Within r²SCAN+rVV10, Mg6Se5S (space group C2/m) is found to have a κ-weighted median phonon MFP (r2SCAN, BTE, 300 K) of 39.2 nm and a four-phonon (4ph) share of scattering among the phonons responsible for heat transport at 300 K from the Peierls–Boltzmann equation in r2SCAN of 10.1 %.
Within r²SCAN, the Sr2ScF7(102) surface (space group P21/c) is found to have a γ_surf of 0.50 J m⁻².
Within HISS, MgCd3Te4 (space group I-42m) is found to have a computed bandgap energy Eg from HISS of 2.29 eV and a computed smallest vertical gap relative to the band gap Eg, both from HISS of 0.00 eV.
SrRh2B2 (space group Fddd) was studied in r²SCAN, with independent particles, where its film extinction coefficient at 365 nm equals 2.13 and its index of refraction of the film at 365 nm equals 2.10.
tin hexaselenohypodiphosphate (Sn2P2Se6) (space group Pc) was studied in HSE06, where its computed smallest valence-to-conduction band separation at the same k-point equals 2.15 eV. Experiment gives it a band gap of 2.0 eV (77 K).
Within r²SCAN, Reuss's bound at 300 K, zinc-blende BP (space group F-43m) is found to have a BR (300 K, r2SCAN) of 164.5 GPa. In the lab, BP (F-43m) shows a bulk modulus of 173 GPa.
Within r²SCAN, Ti3C2As (space group P63/mmc) is found to have an atomic volume of 12.2 Å3/atom.
Within r²SCAN, Zr6C3O2 (space group C2/m) is found to have a magnetic moment of 0.00 Bohr magnetons per atom.
W2AlSi3 (space group P4mm) was studied in r²SCAN, where its solar absorptivity of a planar surface equals 57 %, its visible light transmission (VLT) at 200 nm film thickness equals 0.00 %, its −ε1/ε2 at 555 nm equals 0.00, its reflectivity at 555 nm equals 41 % and its variation of reflectance R with polarisation at 555 nm equals 6 points.
Ag3PSe4 (space group Pmn21) was studied in HSE06, where its computed smallest valence-to-conduction band separation at the same k-point equals 1.58 eV.
Within QSGW with the vertex, AgHg2AlS4 (space group I-42m) is found to have an Eg (QSGW with vertex corrections) of 1.89 eV and a vertex-corrected QSGW direct band gap of 1.89 eV.
Ba3RhZn2 (space group Cmcm) was studied in r²SCAN, where its heat of formation equals -0.26 eV per atom.